Calculations on a neutral In vacancy defect in AgIn2 (Fm-3m, #225) (24-atom supercell, In-rich conditions) with HSE06 (remark: doubtful: it includes the strain energy of another functional's geometry) yield a formation energy of 1.00 eV.

Calculations on BaTeSe2 (001) (C2/c, #15) (slab thickness = 10.8 Å) with r²SCAN yield a surface energy of 0.23 J/m².

With MACE-MPA-0 (machine-learned potential), we obtain for a neutral P vacancy (site 5 of 6) in Al7P6As (R3m) (56-atom cell, from the pure elements) a formation energy of 3.47 eV.

With PET-OMAD-S (machine-learned potential), we obtain for Ta4Nb3 (R-3m, #166) a bulk modulus of 162 GPa.

Calculations on Mg5Rh4Pt (P4/mmm, #123) with PET-MAD-S 1.6 (machine-learned potential) yield an elastic constant C44 of 79.55 GPa, a Poisson's ratio (Hill average) of 0.254, a longitudinal speed of sound in a polycrystal of 5.002 km/s, a transverse speed of sound in a polycrystal of 2.873 km/s and an elastic Debye temperature of 386.8 K.

Calculations on the (10-10) surface of ScPd2AgGa2 (P-3m1) (7.6 Å film) with MACE-MPA-0 (machine-learned potential) yield a surface energy of 1.13 J/m².

With PBEsol, we obtain for Sb replacing Te (next to 2 Be and 2 Zn) in BeZn3Te4 (P-4m2, #115) (1 out of 16) a substitution energy of 1.45 eV.

Calculations on ZrOTe (P4/nmm, #129) with rVV10 yield a theoretical smallest direct gap of 0.859 eV.

Calculations on CeAgSi2 (Cmcm, #63) with HSE03 yield a magnetic moment of 0.25 μB per atom.

With PBEsol, we obtain for AgInSn (11-20) (R3m, #160) (slab thickness = 8.4 Å) a density of states within about 0.2 eV of the Fermi level of 0.458 states/eV per atom.

With r²SCAN, we obtain for Fe replacing Si in chalcopyrite magnesium silicon diphosphide (1 out of 10) a theoretical widest gap near the Fermi level of 0.681 eV and a theoretical gap between filled and empty levels of 0.681 eV. As measured, undoped MgSiP2 (I-42d) has a band gap of 2.2 eV.

Calculations on SrV3O8 (110) (C2/m, #12) (slab thickness = 9.3 Å) with HISS (remark: doubtful: it includes the strain energy of another functional's geometry) yield a surface energy of 1.04 J/m².

Calculations on MgVN2 (10-10) (R-3m, #166) (slab thickness = 6.7 Å) with r²SCAN yield an ionization energy of 4.44 eV.

With HSE06, we obtain for Li substituting for Al in A15 Nb3Al (Pm-3n) (6.25% Li) (remark: doubtful: the cells may differ in a second way, such as a distortion that only some of them made, so their differences needn't come from the stated change) a density of states within about 0.4 eV of the Fermi level of 0.899 states/eV per atom.

With r²SCAN, we obtain for GaB4AsP3Sb (P1, #1) (remark: doubtful) an electron effective mass of 0.31 electron masses.

With PBEsol, we obtain for Zr4In2N (I41/amd, #141) a volume of 19.0 Å³ per atom.